Calculated properties

NiCoFe2 (space group P4/mmm), (100) in-plane biaxial strain of -1% by PBEsol -> net spin moment 1.9 μB/atom
iron (Fe) (space group I4/mmm), (110) in-plane biaxial strain of -1.2% by r²SCAN -> net spin moment 0.0 μB/atom [experiment: Fe (bct, I4/mmm): saturation moment per atom 2.2 μB (40 K, 0.8 nm film on MgO(001), Au capped, polarised neutron reflection)]
TiNb3Co8 (space group P-4m2) by optB88-vdW -> net spin moment 0.0 μB/atom
Cu4PtPdCo2 (space group P4mm) by PW91 -> net spin moment 0.5 μB/atom
FeCoPtNi (space group Pmmm), -1% biaxial strain in the (001) plane by PBE -> net spin moment 1.4 μB/atom [experiment: unstrained FeCoPtNi (alloy, Fm-3m): saturation moment per atom 1.452 μB (50 K, isothermal magnetization)]
iron(II) chloride (FeCl2) (space group R-3m), (0001) in-plane biaxial strain of +0.75% by PBEsol -> net spin moment 1.3 μB/atom [experiment: unstrained FeCl2 (R-3m): saturation moment per atom 1.467 μB (single crystal, in a saturating field, 4.2 K, saturation magnetisation above the metamagnetic transition)]
V2O3 (space group Pnma), on the lattice of Ti2O3 by PBE -> net spin moment 0.7 μB/atom
Al3CoPt4 (space group P3m1) by PBE -> net spin moment 0.2 μB/atom
AlCo (space group Pm-3m), on the lattice of SiCo by LDA -> net spin moment 0.0 μB/atom
FeCuK2F6 (space group P4/mmm) by PBEsol -> net spin moment 0.5 μB/atom
Bh PtCo (space group P-6m2), at 4 gigapascals by vdW-DF-C09 -> net spin moment 1.1 μB/atom [experiment: PtCo (P4/mmm) at ambient pressure: saturation moment per atom 1.2 μB (magnetization)]
PbMn4O8 (space group C2/m) by PBE+U -> net spin moment 1.2 μB/atom
AgCo3 (space group Pmmm), (001) in-plane biaxial strain of -1.5% by PBEsol -> net spin moment 1.2 μB/atom
Zn2MnMg3O6 (space group P3m1), P3m1 chemical order, 0% hetero-pairs by PBE -> net spin moment 0.4 μB/atom
Ti4FeMnO8 (space group F-43m) by PBE -> net spin moment 0.4 μB/atom
Pt2NiRu (space group P4/mmm) by PBEsol -> net spin moment 0.1 μB/atom
HgRu3C (space group Pm-3m), -3% uniaxial deformation along [110], cell otherwise fixed by PBE (remark: doubtful) -> net spin moment 0.0 μB/atom
MnSb2Se2Te2, sheet by WC -> net spin moment 0.7 μB/atom
CrCo3Ag3O8 (space group R-3m) by PBE+U -> net spin moment 0.1 μB/atom
Fe3MnNi4 (space group I4/mmm) by WC -> net spin moment 1.7 μB/atom
chromium thiophosphate (CrPS4) (space group C2/m) by LDA -> net spin moment 0.5 μB/atom
SrLa2Ni2O7 (space group I4/mmm) by PBE+U -> net spin moment 0.2 μB/atom
MoReTe4 (space group P-6m2) by PBE+D3(BJ) -> net spin moment 0.1 μB/atom
ZnCoTe2 (space group P3m1) by PBE -> net spin moment 0.5 μB/atom